Computed values

## Mn2AlO6, (10-10) film, approximately 8 Å thick, indexed in the ordered unit cell, with Fe on the outermost Mn sites
GGA-PBEsol results
total magnetic moment per atom: 0.45 μB/atom

## FeAsO4 in P-1
r²SCAN results
highest spin magnetic moment among all atomic sites: 3.944 μ_B
experimental value: FeAsO4 (P21/c): ordered moment 4.01 μB (for Fe, 4.2 K, time-of-flight neutron powder diffraction)

## CaPdBN in P4/nmm, Sr substituting for Ca, substituted fraction x = 1/16
PET-OMat-S (machine-learned potential) results
energy of substitution: 0.32 eV

## Ti3TaCo8 in R3m, neutral Co vacancy (site 1 of 4), 36-atom cell
r²SCAN results
remark: doubtful
mean radial displacement of the defect's first coordination shell (positive outward): -0.085 Å
maximum displacement of a host atom from its unrelaxed position: 0.097 Å

## V2MnCo9 in P4/mmm, neutral Mn-on-Co antisite defect (site 1 of 4), supercell size: 48 atoms, reference: pure elements
r²SCAN results
remark: doubtful
E_f: 0.00 eV

## Zr3Ir in Pm-3n
HSE results
electronic density of states near the Fermi level (within about 0.4 eV): 0.963 states/eV per atom

## Ti4Fe5Ga in P4/mmm, (110) surface, 6.2 Å film
r2SCAN+rVV10 results
remark: doubtful: it includes the strain energy of another functional's geometry
surface energy σ: 2.39 J/m^2

## La3GaO in C2/m
GGA-PBEsol results
bulk elastic modulus: 34 GPa

## YPo in Fm-3m, (001) facet, 9.4 Å thick
GGA-PBEsol results
electronic density of states near the Fermi level (within about 0.2 eV): 0.564 states/eV per atom

## TiNi2 in P63/mmc, (10-10) surface, 12.2 Å film
HSE03 results
calculated band-gap energy: 0.00 eV

## NbIr in P4/mmm, Ge substituting for Ir, substituted fraction x = 1/16
r²SCAN results
a-axis lattice constant: 2.849 Å
c-axis length: 3.905 Å
⟨dNN⟩ (dopant site, 12-fold coordination): 2.856 Å
relative change in volume per atom: 0.069 %

## AgInBi in F-43m, neutral Ag-on-In antisite defect, supercell size: 24 atoms, reference: pure elements
MS-B86bl results
remark: doubtful
E_f: 0.25 eV

## Ti4MnBi2 in I4/mcm, (101) facet, 8.9 Å thick
GGA-PBEsol results
total magnetic moment per atom: 0.00 μB/atom

## InTe in R-3m, sheet, 3 layers thick
HSE06+D3 results
effective mass of electrons: 0.13 mₑ

## TlHfS2Cl in P21/m
GGA-PBEsol results
lowest optical-branch frequency at the BZ center (negative for an imaginary mode): 26.72 cm⁻¹

## Hf2Co12Si7 in P-6, Fe substituting for Co (4-fold site), substituted fraction x = 1/24
r²SCAN results
remark: doubtful: the moment doesn't fit the electron count, so bands are partly filled on this k-mesh
net spin magnetisation per cell: 14.57 μ_B
highest spin magnetic moment among all atomic sites: 2.497 μ_B

## CaY3 in P-6m2, (11-20) facet, 7.2 Å thick
r²SCAN results
average distance from each atom to its closest neighbor: 3.473 Å
film thickness t from the outermost nuclear positions: 5.935 Å
min. internuclear distance: 3.361 Å

## MgCdTe2 in Cm
HSEsol results
calculated widest band gap in the vicinity of the Fermi level: 2.371 eV
calculated HOMO-LUMO energy gap ΔEHL: 2.371 eV

## Mo9Pt2Ag in P2/m, W substituting for Mo (site 2 of 4), substituted fraction x = 1/18
r²SCAN results
a-axis lattice constant: 5.600 Å
length of lattice vector b: 3.951 Å
c-axis length: 8.857 Å
⟨dNN⟩ (dopant site, 12-fold coordination): 2.802 Å
relative change in volume per atom: 0.080 %

## LiAgSb2O4 in Pm
GGA-PBEsol results
Hill shear modulus: 15.37 GPa
E_VRH: 39.96 GPa
frequency of the highest optical mode at Γ in the computed cell: 648.7 cm⁻¹
Voigt-Reuss-Hill Poisson ratio ν_VRH: 0.300
longitudinal acoustic velocity (polycrystalline average): 3.047 km/s
transverse elastic wave velocity in the polycrystal: 1.627 km/s

## Mg9LaY2 in R-3m, Ba substituting for La, substituted fraction x = 1/4
HSEsol results
electronic density of states near the Fermi level (within about 0.4 eV): 0.690 states/eV per atom

## La3InO6 in Cmc21, S substituting for O (site 4 of 4), substituted fraction x = 1/24
SevenNet-0 (machine-learned potential) results
energy of substitution: 2.51 eV

## Sr3PdP4 in Immm, Ca substituting for Sr (8-fold site), substituted fraction x = 1/12
GGA-PBEsol results
electronic density of states near the Fermi level (within about 0.4 eV): 0.300 states/eV per atom

## BaSr2Zn in P4/mmm, (110) surface, 8.4 Å film
r²SCAN results
average distance from each atom to its closest neighbor: 3.551 Å
film thickness t from the outermost nuclear positions: 6.432 Å
min. internuclear distance: 3.237 Å

## SnZnSSe in R3m, sheet, layer number N = 1
rev-vdW-DF2 results
remark: doubtful
ionisation energy: 5.86 eV

## Hg3SeTe2 in I-4m2, (100) facet, 4.5 Å thick
GGA-PBEsol results
electron affinity χ: 4.06 eV

## SrMnIrP2 in I-4m2
PBEsol+DMFT results
largest lasting magnetic moment of any d shell in the paramagnetic regime: 0.613 μ_B
largest instantaneous d-shell magnetic moment: 2.025 μ_B
quasiparticle mass enhancement factor m*/mb: 1.482

## RbNaCdO2 in C2/c, (001) facet, 9.6 Å thick
r²SCAN results
ionisation energy: 3.62 eV

## Pt2Au, (0001) film, ≈14-Å-thick layer, film plane {111} in the underlying cubic frame, outermost Pt exchanged for Pd
GGA-PBEsol results
electron work function: 5.37 eV

## PtAu3 in I4/mmm, (100) facet, 8.2 Å thick
HSE results
remark: doubtful: it includes the strain energy of another functional's geometry
surface energy σ: 1.22 J/m^2

## Ni2GaGeO6 in R3, neutral missing O atom (site 1 of 2), calculated in a cell of 40 atoms
OFR2 results
electronic density of states near the Fermi level (within about 0.4 eV): 0.177 states/eV per atom
DOS spin polarization near EF: 89.09 %
net spin magnetisation per cell: 12 μ_B
highest spin magnetic moment among all atomic sites: 1.479 μ_B

## Ti4Ga5Sn in P4/m, (110) facet, 4.5 Å thick
MACE-MPA-0 (machine-learned potential) results
surface energy σ: 1.71 J/m^2